Within DFT-LDA, hcp potassium (P6_3/mmc) is found to have a mean atomic volume of 62.7 Å3/atom. As measured, K (Im-3m) has a volume of 75.62 Å³/atom (diffraction).